Computed values

## TiRhSb (titanium rhodium antimonide) [F-43m], lattice fixed to that of TiCoSb
HSE06 hybrid DFT results
computed lowest direct band-gap energy E_dir: 2.759 eV

## KO3Br [R3m], (0001)-plane biaxial strain: +3.6%, cell clamped out of plane
r²SCAN+D4 results
computed band gap: 4.33 eV

## antifluorite Li2S [Fm-3m], +3% shear strain between [110] and [001]
DFT (PBE) results
strain energy: 1.455 meV atom⁻¹
shearing stress: 1.003 GPa

## WGeC2 [R3m], lattice fixed to that of WSiC2
r2SCAN meta-GGA results
basal-plane ρλ: 12.84 10⁻¹⁶ Ω m²
ρλ figure of merit for c-axis transport: 21.58 10⁻¹⁶ Ω m²

## MgZnO2 (magnesium zinc oxide) [P-4m2]
SCAN results
computed lowest direct band-gap energy E_dir: 2.434 eV
experimental value: MgZnO2 (alloy, P63mc): band gap 4.5 eV (film)

## cubic SrF2 [Fm-3m], biaxially strained by -1.2% in the (001) plane
PBE+D3(BJ) results
strain energy: 1.968 meV atom⁻¹
average of the two in-plane principal stresses (tension taken as positive): -1.599 GPa

## TaP (tantalum phosphide) [I41md], under 4 GPa pressure
DFT (PBE) results
atomic volume: 15.6 A^3/atom

## cubic Laves phase ZrMo2
DFT (PBEsol) results
λep: 0.294
electron mean free path λ (300 K): 9.439 nm